half-Heusler CoZrSb, neutral Sb_Co center, calculated in a cell of 24 atoms by DFT-PBEsol (remark: doubtful: the moment doesn't fit the electron count, so bands are partly filled on this k-mesh) → net spin moment of the cell 0.668 μB, largest spin moment on one atom 0.055 μB
LaFeSi (P4/nmm), (100) surface, 16.2 Å film by DFT-PBE (remark: doubtful) → work function 2.79 eV; vs observed: LaFeSi (P4/nmm): work function 3.2 eV (powder)
Ta6C5Si (No. 12) by PET-OMAD-S (machine-learned potential) → shear modulus (Hill average) 148.5 GPa, Young's modulus (Hill average) 376.6 GPa
CaFCl(11-20) surface (No. 194), film thickness 9.8 Å by DFT-r2SCAN → mean distance to the nearest neighbour 2.427 Å, distance between the film's outermost nuclei 8.034 Å, shortest distance between two atoms 2.111 Å
Ga3AlP2As2 (R3m), (11-20) surface, 9.8 Å film by DFT (LDA) → theoretical band gap 0.77 eV
PtPBr (No. 156), Se_Br center, on 1 of 9 sublattice sites by rev-vdW-DF2 → density of states within about 0.4 eV of the Fermi level 0.264 states/eV per atom
orthorhombic HfSrO3 (No. 62), Ta_Hf center, on 1 of 8 sublattice sites by DFT-PBEsol → substitution energy 2.79 eV
Sn2HgCdPbS5 (No. 107) by PET-OMat-S (machine-learned potential) (remark: doubtful: the cell and its end members may not have kept one structure) → energy of mixing from PbCd2Sn2S5 and PbHg2Sn2S5 in the I4/mmm structure -3.499 meV/atom
GaAl2Li3O6 (No. 12) by DFT-PBEsol → formation energy -2.57 eV/atom
Ag2CuSn (Pmn21) by DFT-PBE → density of states within about 0.2 eV of the Fermi level 0.269 states/eV per atom
InAs, (001) thin film, with a thickness of about 14 Å by DFT (LDA) → density of states within about 0.2 eV of the Fermi level 0.635 states/eV per atom
BiSbSe3(010) surface (No. 9), film thickness 7.5 Å by rSCAN → ionization energy 5.36 eV